First-principles data

formula & symmetry & system & theory & remark & result & measured \\
\hline
TlNiAsO₄ & C2/c, no. 15 & - & PBE+U & - & lattice constant a 6.479 Å; lattice constant b 7.705 Å; lattice constant c 18.54 Å; β of the conventional cell 95.30 ° & - \\
ScY₂AlO₆ & R3, no. 146 & - & DFT (PBEsol) & - & bulk modulus 169 GPa & - \\
GeZrO₄ & P2₁/m, no. 11 & uniaxial strain ε = -2% along [010] & DFT (PBE) & - & volume 11.8 Å³/atom & unstrained GeZrO4 (I41/a): volume = 10.41 Å³/atom (diffraction) \\
ordered Sn₀.₆₂₅Ge₀.₃₇₅ & Cm, no. 8 & Cm-type order, 75% pairs of dissimilar atoms & r2SCAN meta-GGA & - & lattice constant a 16.37 Å; lattice constant b 4.397 Å; lattice constant c 7.620 Å; density 5.548 g/cm³; mean distance to the nearest neighbour 2.677 Å; β of the conventional cell 117.7 ° & - \\
K₂Co₂O₃ & P2₁/c, no. 14 & - & PBE+U & - & lattice constant a 5.916 Å; lattice constant b 6.184 Å; lattice constant c 6.503 Å; β of the conventional cell 115.7 ° & - \\
AlB₃As₄ & P-43m, no. 215 & - & r2SCAN meta-GGA & - & lowest optical phonon at the zone centre (negative if imaginary) 153.0 cm⁻¹ & - \\
SnPbSi₆ & R3m, no. 160 & biaxially strained by -1.5% in the (0001) plane, cell otherwise fixed & GFN1-xTB (tight binding) & - & energy relative to the unstrained cell 4.771 meV/atom; mean in-plane stress, positive in tension -2.085 GPa & - \\
ordered InSe₀.₇₅S₀.₂₅ & P3m1, no. 156 & P3m1-type order, 0% pairs of dissimilar atoms & DFT-LDA & doubtful: it includes the strain energy of another functional's geometry & energy of formation -0.54 eV/atom & - \\
In₂GaAl₃P₆ & Cm, no. 8 & - & PBE0@PBE & - & calculated smallest direct gap 2.827 eV & - \\
BiTaO4 & I41/amd & - & DFT (PBEsol) & - & volume 15.6 Å³/atom & BiTaO4 (Pnna): volume = 13.72 Å³/atom (diffraction) \\
Fe2MnNiB4 & Pm & - & DFT-LDA & - & density 7.317 g/cm³; mean distance to the nearest neighbour 1.933 Å; lattice constant a 3.954 Å; lattice constant b 2.941 Å; lattice constant c 5.240 Å; β of the conventional cell 90.42 ° & - \\
Sn₂ZrPtS₄Se₄ & - & ultrathin sheet & DFT (PBEsol) & - & electron affinity 5.29 eV & - \\
ordered In₀.₅Ga₀.₅AlO₃ & R3, no. 146 & - & DFT (PBE) & - & volume 10.1 Å³/atom & - \\
TaVN2 & P-6m2 & -1% biaxial strain in the (0001) plane & r2SCAN meta-GGA & without LO-TO splitting & top optical phonon 665 cm-1 & - \\
Ta₂MoCo₉ & R-3m, no. 166 & - & EAM (force field) & - & lowest optical phonon at the zone centre (negative if imaginary) 79.26 cm⁻¹ & - \\
In2Si2O7 & C2/m & -1.2% uniaxial strain along [100] & DFT (PBEsol) & - & longest distance from Si to its first shell of neighbours 1.647 Å; mean transverse strain 0.417 % & - \\